Calculated properties

[DFT (PBE)] sodium yttrium sulfide in R-3m, neutral Na vacancy defect, 28-atom simulation cell: calculated largest gap near E_F = 2.367 eV, calculated HOMO-LUMO gap = 0.000 eV; vs experiment: NaYS2 (R-3m): band gap 4.01 eV (doped, band edge in photoluminescence excitation)
[PBE0] ZnSb2O4 in P42/mbc, Al substituting for Zn, 1 in 4: calculated largest gap near E_F = 2.874 eV, calculated HOMO-LUMO gap = 0.000 eV
[PBE+D3(BJ)] InGa3Al2N6 in P3m1, neutral In-on-N antisite (site 1 of 6), 36-atom cell: calculated largest gap near E_F = 0.973 eV, calculated HOMO-LUMO gap = 0.000 eV
[DFT (LDA)] ordered In0.5Al0.5Sb in P-4m2, neutral In-on-Al antisite, 32-atom simulation cell: calculated largest gap near E_F = 0.385 eV, calculated HOMO-LUMO gap = 0.385 eV